Calculated properties

r2SCAN predicts that Sb substituting for W in a sheet of TaWSe4 (25% Sb) has an electronic density of states near the Fermi level (within about 0.4 eV) of 0.285 states/eV per atom.
SCAN predicts that IrNi3Ge2Si2 (Pm) has an electronic density of states near the Fermi level (within about 0.4 eV) of 0.285 states/eV per atom.
PBEsol predicts that Na2CuTiS4 (P-6m2) has an electronic density of states near the Fermi level (within about 0.4 eV) of 0.541 states/eV per atom, a Voigt–Reuss–Hill shear modulus of 12.62 GPa, an E_VRH of 34.51 GPa, a C11 of 85.49 GPa, a C12 of 64.72 GPa and a C13 of 23.05 GPa.
PBE gives ordered WGe0.5Si1.5 (Amm2) an electronic density of states near the Fermi level (within about 0.4 eV) of 0.175 states/eV per atom.
PBEsol gives a neutral tellurium-site vacancy (next to 3 Mo) in MoTaTe4 (P-6m2) (24-atom supercell) (remark: doubtful: the cells may differ in a second way, such as a distortion that only some of them made, so their differences needn't come from the stated change) an electronic density of states near the Fermi level (within about 0.4 eV) of 0.570 states/eV per atom.
PBEsol predicts that CoNiPtSi6 (Imm2) has an electronic density of states near the Fermi level (within about 0.4 eV) of 0.172 states/eV per atom and a CoNi2Si6–CoPt2Si6 mixing energy (Immm endmembers as reference) of 12.29 meV per atom.
optB86b-vdW gives a neutral hafnium-site vacancy in Ti3HfCN3 (R3m) (32-atom supercell) an electronic density of states near the Fermi level (within about 0.4 eV) of 0.333 states/eV per atom.
LDA predicts that a silver substitutional on palladium in PdAu (R-3m) (biaxially strained by +0.8% in the (0001) plane ({111} in cubic notation), substituted fraction 1/16) has an electronic density of states near the Fermi level (within about 0.4 eV) of 0.587 states/eV per atom.
LDA predicts that a fluorine substitutional on nitrogen (site 3 of 3) in Ti3CN2 (P-1) (1 in every 12 substituted) has an electronic density of states near the Fermi level (within about 0.4 eV) of 0.357 states/eV per atom.
optB88-vdW gives an antimony substitutional on sulfur (site 2 of 4) in Mo3ReS8 (Imm2) (with 12.5% antimony) (remark: doubtful: the average over energy may be far from the value at the Fermi level itself, and can even change the other way) an electronic density of states near the Fermi level (within about 0.4 eV) of 0.044 states/eV per atom.
PBEsol gives a germanium substitutional on bismuth (site 2 of 3) in a sheet of In2SbBi (1 in every 6 substituted) (remark: doubtful) an electronic density of states near the Fermi level (within about 0.4 eV) of 0.341 states/eV per atom.
PBE+D3(BJ) gives covellite CuS (P6_3/mmc) an electronic density of states near the Fermi level (within about 0.4 eV) of 0.309 states/eV per atom.
PBE gives WCu5 (P6_322) an electronic density of states near the Fermi level (within about 0.4 eV) of 0.651 states/eV per atom.
PBEsol predicts that a nitrogen substitutional on carbon (next to 6 V) in MnVCS (P3m1) (with 12.5% nitrogen) has an electronic density of states near the Fermi level (within about 0.4 eV) of 0.721 states/eV per atom, a DOS spin polarization near EF of 7.07 %, a net spin magnetisation per cell of 13.84 μB and a maximum spin magnetic moment on a single atom of 1.945 μB.
r²SCAN+rVV10 predicts that TaWMo2 (Fm-3m) has an electronic density of states near the Fermi level (within about 0.4 eV) of 0.465 states/eV per atom.
AM05 predicts that an antimony substitutional on tin (site 2 of 2) in Sn4Bi2Se7 (C2/m) (with 12.5% antimony) has an electronic density of states near the Fermi level (within about 0.4 eV) of 0.175 states/eV per atom.
LAK gives a neutral lanthanum-site vacancy in LaPd2Zn (P6_3/mmc) (32-atom supercell) an electronic density of states near the Fermi level (within about 0.4 eV) of 0.423 states/eV per atom.
r2SCAN predicts that VSnS4 (P2/m) (remark: not the ground state) has an electronic density of states near the Fermi level (within about 0.4 eV) of 0.429 states/eV per atom and a maximum spin magnetic moment on a single atom of 1.084 μB.
PBE gives a neutral titanium-site vacancy in TiTaNbC3 (I4mm) (30-atom supercell) an electronic density of states near the Fermi level (within about 0.4 eV) of 0.281 states/eV per atom.
PBE predicts that Fe7NiB4 (Amm2) has an electronic density of states near the Fermi level (within about 0.4 eV) of 0.750 states/eV per atom, a DOS spin polarization near EF of -18.78 %, a maximum spin magnetic moment on a single atom of 2.058 μB and a Ni2B–Fe2B mixing energy (I4/mcm endmembers as reference) of 14.58 meV per atom.
vdW-DF2 predicts that a neutral strontium-site vacancy in cubic SrCrO3 (40-atom supercell) (remark: doubtful) has an electronic density of states near the Fermi level (within about 0.4 eV) of 0.574 states/eV per atom and a DOS spin polarization near EF of 0.54 %.
r2SCAN gives a neutral nitrogen self-interstitial in rock-salt ZrN (32-atom supercell) an electronic density of states near the Fermi level (within about 0.4 eV) of 0.302 states/eV per atom.
r²SCAN+rVV10 predicts that Sn3SiGe4 (P3m1) has an electronic density of states near the Fermi level (within about 0.4 eV) of 0.064 states/eV per atom.
LAK predicts that LuFe2 (Fd-3m) has an electronic density of states near the Fermi level (within about 0.4 eV) of 0.653 states/eV per atom, a DOS spin polarization near EF of -50.14 % and a maximum spin magnetic moment on a single atom of 2.413 μB. In the lab, LuFe2 (Fd-3m) shows an ordered moment of 1.69 μB (polycrystal, for Fe, 4.2 K, 57Fe spin-echo NMR).